trigonal C2 Zn1 (space group No. 164) | DFT-LDA | formation energy per atom 0.06 eV atom⁻¹
tetragonal Ga2 Te5 (space group No. 87) | r²SCAN+rVV10 | conduction-band density of states effective mass 0.57 mₑ | m*_e along the lightest axis 0.17 mₑ | heaviest principal electron mass 0.26 mₑ | splitting between the lowest and next conduction bands at the conduction band minimum 0.88 eV | hole DOS mass 2.45 mₑ | smallest principal effective mass of holes 0.35 mₑ
trigonal I2 P1 Y2 (space group No. 164) | rev-vdW-DF2 | magnetic moment 0.00 Bohr magnetons per atom
orthorhombic CuS | r²SCAN+rVV10 | average volume per atom 16.5 Å³/atom [measured: volume 16.71 Å³/atom (8 K, diffraction)]